Formula & Space group & System & Method & Remark & Volume per atom [Å^3/atom] & experiment \\
\hline
rhombohedral YAsTeSe & No. 160 & - & GGA-PBEsol & - & 26.4 & - \\
orthorhombic TiZrPb$_{2}$O$_{6}$ & No. 25 & - & DFT-LDA & - & 13.2 & - \\
HfZrO4 & Pc & +1% uniaxial strain along [100] & r2SCAN meta-GGA & - & 11.7 & - \\
monoclinic MoNbTi$_{2}$S$_{8}$ & No. 12 & -0.5% biaxial strain in the (100) plane & GFN1-xTB (tight binding) & - & 17.4 & - \\
orthorhombic TiZrBa$_{2}$O$_{6}$ & No. 38 & - & rigid-ion Morse (force field) & doubtful & 13.8 & - \\
cubic Nb$_{2}$SrBaO$_{6}$ & No. 225 & +1% biaxial strain in the (001) plane & r2SCAN meta-GGA & - & 13.7 & - \\
orthorhombic Zn$_{3}$Hg$_{2}$S$_{4}$Se & No. 44 & - & PET-OMAD-S (machine-learned potential) & - & 22.1 & - \\
Ag3Au3GaSb & R3m & - & GGA-PBEsol & - & 18.1 & - \\
antifluorite Rb$_{2}$S & - & at 3 GPa & optB88-vdW & - & 34.2 & Rb2S (Fm-3m) at ambient pressure: volume 37.31 Å³/atom (diffraction) \\
trigonal MgGeNP & No. 156 & - & PET-OMAD-S+D3(BJ) (machine-learned potential) & - & 16.2 & - \\
hexagonal AgLi$_{2}$P & No. 194 & - & r2SCAN meta-GGA & - & 15.5 & - \\
cubic SnOS & No. 198 & +2% uniaxial strain along [110] & DFT-LDA & - & 15.4 & - \\
CrMnPt2Cd2 & R3m & - & GGA-PBE & not the ground state & 20.6 & - \\
monoclinic ReW$_{3}$ & No. 10 & -1% biaxial strain in the (001) plane & GGA-PBEsol & - & 15.2 & - \\
27R-SiC & No. 160 & - & CHGNet 0.3.0 (machine-learned potential) & - & 10.5 & volume 10.34 Å³/atom (27-layer polytype, diffraction) \\
orthorhombic Ni$_{5}$Co$_{3}$B$_{4}$ & No. 38 & - & GGA-PBE & - & 8.7 & - \\
Nb2TiVO8 & Cm & +1.5% uniaxial strain along [001] & CHGNet 0.3.0 (machine-learned potential) & - & 13.5 & - \\
Pt2Ru2GeSi3 & Pm & - & PET-OMAD-S (machine-learned potential) & - & 14.3 & - \\
orthorhombic GeO$_{2}$ & No. 33 & - & GGA-PBE & - & 16.3 & GeO2 (P42/mnm): volume 9.26 Å³/atom (diffraction) \\
tetragonal Al$_{2}$RhIr & No. 123 & - & WC & - & 13.4 & - \\
orthorhombic Ge$_{3}$Si$_{11}$ & No. 44 & at 3 GPa & r2SCAN+rVV10 & - & 20.0 & - \\
tetragonal YLaMgO$_{4}$ & No. 107 & at 4 GPa & WC & - & 12.3 & - \\
orthorhombic Ga$_{2}$Ag$_{2}$SeTe$_{3}$ & No. 42 & - & MACE-MPA-0 (machine-learned potential) & - & 26.2 & - \\
monoclinic Mo$_{5}$W$_{2}$ & No. 12 & at 7.5 GPa & r2SCAN meta-GGA & - & 15.4 & - \\